Ta2Ir5RuSi4 [I4/mmm] / MACE-MPA-0 (machine-learned potential) / ΔE$_{f}$ -0.60 eV/atom
V$_{5}$Ru$_{4}$Co [P4/mmm, no. 123] / PBEsol / R(589 nm) 65.29 % / n(589 nm) 4.847 / extinction coefficient κ (λ = 589 nm) 4.656 / n(193 nm) 0.746 / extinction coefficient κ (λ = 193 nm) 2.703
ScCoC [P4$_{2}$/mmc, no. 131], spin polarisation off / PBEsol / atomic volume 12.5 Å³ per atom
Ga$_{4}$AlAs$_{2}$Sb$_{3}$ [Imm2, no. 44], +1% (100) biaxial strain / r2SCAN / energy relative to the unstrained structure 2.077 meV/atom / mean biaxial stress (tension positive) 1.316 GPa
TaNb$_{2}$Mo$_{3}$ [I4/mmm, no. 139] / PET-MAD-S 1.6 (machine-learned potential) / ΔE$_{f}$ -0.14 eV/atom
NaGaAs [C2/m] / r2SCAN / ΔE$_{f}$ -0.49 eV/atom
C$_{14}$N$_{2}$H$_{6}$SeO [P1, no. 1] / HSE06+D3(BJ) / calculated minimum direct energy gap 2.512 eV
NbCuNi [Pma2] / r2SCAN / electronic density of states near the Fermi level (within about 0.4 eV) 1.268 states/eV per atom
downeyite (SeO$_{2}$), uniaxially strained by -3.6% along [100] / G0W0+BSE / binding energy of the first direct exciton 0.835 eV / lowest bright exciton energy 4.814 eV / strong-absorption onset (α = 10 μm⁻¹) 4.648 eV / R(589 nm) 13.26 % / n(589 nm) 2.146 [experimental value: unstrained SeO2 (P42/mbc): refractive index 1.76 (at 589 nm)]
N-Nb$_{2}$O$_{5}$, -2.4% (001) biaxial strain / HSE06 / atomic volume 13.5 Å³ per atom [experimental value: unstrained Nb2O5 (C2/c): volume 11.91 Å³/atom (diffraction)]
TaNbN2 [Pmm2], Pmm2 order with 25% unlike pairs / r2SCAN / electronic density of states near the Fermi level (within about 0.4 eV) 0.122 states/eV per atom
Co$_{2}$RuNi$_{2}$Al$_{5}$ [P4mm, no. 99], uniaxially strained by -3% along [001] / PBEsol / atomic volume 11.7 Å³ per atom
RaSr2Cd6As6 [P-31m] / SCAN (remark: doubtful: it includes the strain energy of another functional's geometry) / ΔE$_{f}$ -0.70 eV/atom
V6InSn [Pm-3] / SevenNet-l3i5 (machine-learned potential) / G$_{VRH}$ 32.85 GPa / Young's modulus E in the Hill approximation 92.10 GPa / single-crystal elastic constant C11 207.1 GPa / single-crystal elastic constant C12 130.6 GPa / single-crystal elastic constant C44 29.69 GPa / Poisson's ratio (Voigt–Reuss–Hill average) 0.402
BeCu$_{2}$HfTe$_{4}$ [I-4, no. 82] / PBEsol / electron effective mass 0.52 m_e
ZrTi$_{3}$Se$_{8}$ [R-3m, no. 166] / r2SCAN+D3(BJ) / ΔE$_{f}$ -1.34 eV/atom